Simulation summary

ZnAl2Se4 (P-42m), +1.5% uniaxial strain along [110]
functional: PBEsol
mean atomic volume: 24 Å^3/atom
experiment: unstrained ZnAl2Se4 (I-4): volume = 23.58 Å³/atom (diffraction)

NiAl2 (Cmcm)
functional: PET-OMat-S (machine-learned potential)
mean atomic volume: 13 Å^3/atom

ScAl4As5 (I-4)
functional: r2SCAN
mean atomic volume: 24 Å^3/atom

ordered In0.25Ga0.75P0.75Sb0.25 (P3m1), -1.6% biaxial strain in the (11-20) plane
functional: HSEsol+SOC
mean atomic volume: 23 Å^3/atom

AlPS3Se (P1)
functional: optB88-vdW
mean atomic volume: 23 Å^3/atom

Cd6Te5Se (Cm)
functional: bond-order (force field)
mean atomic volume: 33 Å^3/atom

Bi2O2S (Pnnm)
functional: LDA
mean atomic volume: 17 Å^3/atom

Mo3PdSe8 (R-3)
functional: r2SCAN
mean atomic volume: 20 Å^3/atom

Ba2SrTiSn2O9 (P-3m1)
functional: AM05
mean atomic volume: 13 Å^3/atom

theta-Al2O3, -1.5% uniaxial strain along [010]
functional: r2SCAN+rVV10
mean atomic volume: 9 Å^3/atom
experiment: unstrained Al2O3 (C2/m): volume = 9.37 Å³/atom (diffraction)

ordered In0.6Al0.4As0.2Sb0.8 (R3m), at 1 GPa
functional: AM05
mean atomic volume: 31 Å^3/atom

ordered Cd0.25Zn0.75S0.5Se0.5 (Cmm2)
functional: PBEsol
mean atomic volume: 22 Å^3/atom

BaMgS2 (Pmmn)
functional: HSE06
mean atomic volume: 25 Å^3/atom

BeCd4Se3Te2 (Imm2)
functional: HSE06
mean atomic volume: 29 Å^3/atom

NaBaSrO6I (F-43m)
functional: r2SCAN
mean atomic volume: 14 Å^3/atom

Zr2S (P63/mmc)
functional: PBEsol
mean atomic volume: 20 Å^3/atom

CaRhZn (Imma)
functional: r2SCAN+SOC
mean atomic volume: 18 Å^3/atom

K4Pb2BiSb3 (Cm)
functional: PET-MAD-S 1.6 (machine-learned potential)
mean atomic volume: 43 Å^3/atom

Se2S (C2)
functional: rVV10
remark: doubtful: it relaxed to a cell whose proportions differ from the given one's by over 8%
mean atomic volume: 26 Å^3/atom

Ti2TaW5 (C2/m), +3% biaxial strain in the (001) plane
functional: r2SCAN
mean atomic volume: 17 Å^3/atom

Pt2NiPdSi2 (P-4m2)
functional: r2SCAN
mean atomic volume: 14 Å^3/atom

Ca2SiS4 (Ama2)
functional: LDA
mean atomic volume: 21 Å^3/atom

ordered ZnSe0.6S0.2Te0.2 (Cm), +1% biaxial strain in the (001) plane
functional: Stillinger-Weber (force field)
mean atomic volume: 24 Å^3/atom

Rb2LiOCl (P4/mmm)
functional: PBEsol
mean atomic volume: 23 Å^3/atom

ordered Ga1.5Al0.5NP (Cm)
functional: PET-OMAD-S (machine-learned potential)
mean atomic volume: 15 Å^3/atom

MgTlO6I (P312), at 12 GPa
functional: PBEsol
mean atomic volume: 11 Å^3/atom

PtAs2 (Pa-3)
functional: HSE06
mean atomic volume: 18 Å^3/atom
experiment: volume = 17.70 Å³/atom (diffraction)

TaAs (I41md)
functional: B3LYP
mean atomic volume: 18 Å^3/atom

ordered ZnGe0.5Si0.5Sb2 (I-42m)
functional: PET-OMat-S (machine-learned potential)
mean atomic volume: 29 Å^3/atom

In2BAlAs4 (R3m)
functional: HSE06
mean atomic volume: 23 Å^3/atom

Sn2AsS (R-3m)
functional: HISS
mean atomic volume: 24 Å^3/atom

NaPbSeCl (R3m)
functional: r2SCAN
mean atomic volume: 27 Å^3/atom